Simulation summary

## Al1 Ga2 N4 Sc1 in I-4
DFT-HSE06 results
mean atomic volume: 11.9 A^3/atom

## YTiF6 in Fm-3m, +1% biaxial strain in the (110) plane
DFT-r2SCAN results
remark: doubtful: the cells may be in different spin or electronic states, so their differences needn't come from the stated change
mean atomic volume: 17.9 A^3/atom

## antiperovskite Ti3AlN
MACE-MPA-0 (machine-learned potential) results
mean atomic volume: 14.1 A^3/atom

## MnFe2PtNi2 in P4mm
DFT-PBEsol results
remark: doubtful
mean atomic volume: 11.9 A^3/atom

## Ag1 Ca1 Pb2 in P4/nmm
DFT-PBEsol results
mean atomic volume: 25.7 A^3/atom

## CaAs in P-62m, +0.5% uniaxial strain along [0001]
DFT-PBEsol results
mean atomic volume: 25.7 A^3/atom
experimental value: unstrained CaAs (P-62m): volume = 26.39 Å³/atom (diffraction)

## Ca2 Ge1 Si1 Zn6 in Amm2
DFT (LDA) results
mean atomic volume: 17.0 A^3/atom

## Bi2 Cd1 Li2 Mg1 in P-4m2
DFT-PBEsol results
mean atomic volume: 25.9 A^3/atom

## Al1 Ga1 Se2 in P-6m2
PBEsol+D3(BJ) results
mean atomic volume: 23.3 A^3/atom

## HCl in I4mm, at 1.5 GPa
r²SCAN+rVV10 results
mean atomic volume: 16.4 A^3/atom
experimental value: HCl (Cmc21) at ambient pressure: volume = 19.77 Å³/atom (diffraction)

## Cr2 La1 Si2 in I4/mmm, -1.6% uniaxial strain along [110]
MACE-MPA-0 (machine-learned potential) results
mean atomic volume: 17.8 A^3/atom

## CaSe in R-3m
r²SCAN+D3(BJ) results
mean atomic volume: 37.4 A^3/atom